First-principles data

r2SCAN run on MgLa2GeO6 (R-3), Re substituting for Ge, 1 in 4 (remark: doubtful: two programs disagree under PBEsol) finished: maximum site-projected spin moment = 1.616 Bohr magnetons
HSE03 run on orthorhombic CuGeO3, atomically thin sheet, 2 layers thick (remark: not the ground state) finished: maximum site-projected spin moment = 0.739 Bohr magnetons
r2SCAN run on hexagonal CsVCl3 (P63/mmc), (10-10) face, 12.4 Å slab (remark: not the ground state) finished: maximum site-projected spin moment = 2.610 Bohr magnetons
SOGGA run on Ca4IrO6 (R-3c) finished: maximum site-projected spin moment = 0.574 Bohr magnetons; vs experiment: ordered moment 0.42 μB (for Ir, taking the moments' arrangement from a calculation, at 4 K, by neutron diffraction, on a powder)
r2SCAN-L run on K2UF6 (P-62m) finished: maximum site-projected spin moment = 1.970 Bohr magnetons
PBEsol run on Rb4IrO4 (I4/m), (100) surface, 4.1 Å film (remark: not the ground state) finished: maximum site-projected spin moment = 1.150 Bohr magnetons
rVV10 run on CrF5 (C2/c) finished: maximum site-projected spin moment = 0.827 Bohr magnetons
r2SCAN+D3(BJ)-ATM run on Cs4RuO4 (I4/m), (001) face, 8.8 Å slab (remark: not the ground state) finished: maximum site-projected spin moment = 1.183 Bohr magnetons
WC run on NiF3, (11-20)-oriented film, approximately 10 Å thick finished: maximum site-projected spin moment = 0.983 Bohr magnetons
N12-SX run on MgInVCl6 (P312), (11-20) face, 12.6 Å slab finished: maximum site-projected spin moment = 1.824 Bohr magnetons
LDA+U run on LiMnF4 (P21/c) finished: maximum site-projected spin moment = 3.708 Bohr magnetons
r2SCAN+D3(BJ) run on VSe2 (Cmce), atomically thin sheet, 1-layer finished: maximum site-projected spin moment = 1.113 Bohr magnetons